Calculated properties

- hcp silver [P63/mmc], uniaxial strain ε = -0.5% along [0001]: SCC-DFTB (tight binding) volume 19.3 Å³ per atom [experiment: unstrained Ag (P63/mmc): volume = 17.81 Å³/atom (diffraction)]
- In2AlP3 [I-4m2], lattice parameters set to In2AlAs3 values: PW91 hole mass (harmonic mean over directions) 0.109 m_e
- germanium selenide (GeSe), 2D sheet, under an in-plane biaxial strain of +1.5%: PBEsol+SOC calculated smallest direct gap 1.007 eV
- ordered Sr0.25Ca0.75Si2 [C222], uniaxial strain ε = -2.4% along [010]: r2SCAN volume 21.0 Å³ per atom
- In3Ga2BN6 [P3m1]: HSE06@PBE calculated band gap 1.10 eV
- double perovskite Sr2AlTaO6 [Fm-3m]: PBEsol calculated smallest direct gap 3.594 eV
- Sc2InGa2N5 [Immm]: r2SCAN density 6.251 g/cm³, mean distance to the nearest neighbour 2.168 Å, lattice constant a 3.147 Å, lattice constant b 4.490 Å, lattice constant c 15.57 Å, mean distance from the Ga site to its 6 nearest neighbours 2.209 Å
- CuSbBr4 [P2/m]: PBEsol+D3 volume 26.5 Å³ per atom
- BaNbS3 [P63/mmc]: PBEsol density 4.842 g/cm³, mean distance to the nearest neighbour 2.658 Å, lattice constant a 6.768 Å, lattice constant c 5.643 Å, mean distance from the Nb site to its 6 nearest neighbours 2.476 Å
- ReMoO6 [P4/nmm]: PBEsol energy relative to the P4212 order -11.40 meV/atom
- Fe3Pb2 [R-3m]: LDA net moment 1.31 μB per atom
- B2 ruthenium aluminide: PBE energy of formation -0.64 eV per atom [experiment: formation enthalpy = -109 kJ/mol (calorimetry)]